[DFT-PBE] ordered Ge0.5Si2.5N4 (Pm, no. 6), In_Si (site 5 of 5), 1 in 15 (remark: doubtful: the moment doesn't fit the electron count, so bands are partly filled on this k-mesh): total magnetization of the cell = 0.561 μ_B, maximum spin magnetic moment on a single atom = 0.084 μ_B
[SevenNet-0 (machine-learned potential)] B31 MnP: volume = 11.8 A^3/atom [measured: volume = 12.34 Å³/atom (diffraction)]
[PBE+D3(BJ)] ZrSSe (P-6m2), Cl substituting for Se, 1 in 8: a-axis lattice constant = 3.584 angstrom, c = 12.28 angstrom, average of the 3 shortest interatomic distances from the doping site = 2.679 angstrom, relative change in volume per atom = -0.591 %
[AM05] TiCuAl4 (Amm2) (remark: doubtful: it includes the strain energy of another functional's geometry): formation energy = -0.27 eV/atom
[PBEsol+D3] cubic BaF2 (Fm-3m, no. 225), neutral V_Ba, 24-atom cell: maximum spin magnetic moment on a single atom = 0.165 μ_B
[DFT-PBE] rock-salt LiCl (Fm-3m), (110) surface, 20.0 Å film: computed VBM–CBM gap = 5.20 eV [measured: bulk LiCl (rock salt, Fm-3m): band gap = 9.4 eV (mostly low-temperature values)]
[SevenNet-0 (machine-learned potential)] KBBF (KBe2BO3F2), Ge_B, 1 in 4: energy of substitution = 4.01 eV
[DFT (LDA)] lithium hydride (LiH) (Fm-3m, no. 225), (110) face, 11.4 Å film: conduction band minimum below the vacuum level = 1.73 eV
[DFT-PBE] CrHfCN (Cm), Ge substituting for C, 1 in 8: a-axis lattice constant = 5.524 angstrom, cell parameter along the b axis = 3.188 angstrom, c = 5.358 angstrom, average of the 6 shortest interatomic distances from the doping site = 2.492 angstrom, relative change in volume per atom = 3.368 %
[r2SCAN+SOC] hafnium zirconium carbide (Hf2ZrC3) (P-3m1, no. 164), (10-10) face, 5.7 Å film: work function = 4.14 eV
[DFT-r2SCAN] rock-salt ScAs (Fm-3m), neutral Sc vacancy, 32-atom cell: electronic density of states near the Fermi level (within about 0.4 eV) = 0.219 states/eV per atom
[DFT-PBEsol] Tl3VSeS3 (R3m, no. 160): volume = 26.2 A^3/atom
[DFT-r2SCAN] CdSb-type ZnSb, (001) face, 4.0 Å film: γ_surf = 0.43 J/m²
[DFT-PBE] ordered InTe0.5Se0.5, (110) thin film, about 9 Å thick ({100} on the underlying cubic axes): a-axis lattice constant = 6.103 angstrom, cell parameter along the b axis = 6.157 angstrom, average distance from each atom to its closest neighbor = 2.920 angstrom, thickness between the outermost atoms = 6.815 angstrom
[DFT-PBE] Pb4Sn2SeSTe4 (Cm, no. 8) (remark: doubtful: it includes the strain energy of another functional's geometry): Pb2SnSeTe2–Pb2SnSTe2 mixing energy (Cm endmembers as reference) = 0.660 meV per atom
[DFT-r2SCAN] SnSi2Ge3 (P3m1), V substituting for Sn, 1 in 4: electronic density of states near the Fermi level (within about 0.4 eV) = 0.163 states/eV per atom, spin polarisation in the vicinity of the Fermi level = 31.80 %, total magnetization of the cell = 1.423 μ_B, maximum spin magnetic moment on a single atom = 1.599 μ_B
[r2SCAN+D4] Ga2AlAs2Sb (Imm2), neutral As vacancy (next to 2 Al and 2 Ga), 30-atom cell, from the pure elements (remark: doubtful: it includes the strain energy of another functional's geometry): E_f = 4.22 eV
[DFT-PBE] indium gallium aluminum nitride (InGaAl2N4) (I-4, no. 82), (100) face, 6.9 Å film: conduction band minimum below the vacuum level = 4.56 eV
[HSEsol] MnZnTe2 (R3m), neutral Te-on-Mn antisite, 28-atom cell (remark: not the ground state): maximum spin magnetic moment on a single atom = 4.434 μ_B
[HSE06@PBE] Ga2AlAsSb2 (Imm2, no. 44), (100) face, 8.6 Å film: conduction band minimum below the vacuum level = 3.89 eV
[DFT-PBE] ordered Cd0.5Zn0.5Se (P3m1, no. 156), (11-20) face, 6.3 Å film: computed minimum direct band gap = 1.887 eV [measured: bulk Cd0.5Zn0.5Se (alloy, F-43m): band gap = 2.1 eV (experimental value quoted from Adachi's 2009 compilation)]
[HSEsol] chalcopyrite-type ZnSnSb2, (110) face, 4.4 Å film: conduction band minimum below the vacuum level = 4.23 eV
[DFT-PBE] chromium silicide (Cr3Si) (Pm-3n, no. 223): electronic density of states near the Fermi level (within about 0.4 eV) = 0.706 states/eV per atom
[DFT-r2SCAN] Ti2Cu (I4/mmm), Mo substituting for Ti, 1 in 18: a-axis lattice constant = 2.918 angstrom, c = 10.70 angstrom, average of the 12 shortest interatomic distances from the doping site = 2.799 angstrom, relative change in volume per atom = -0.386 %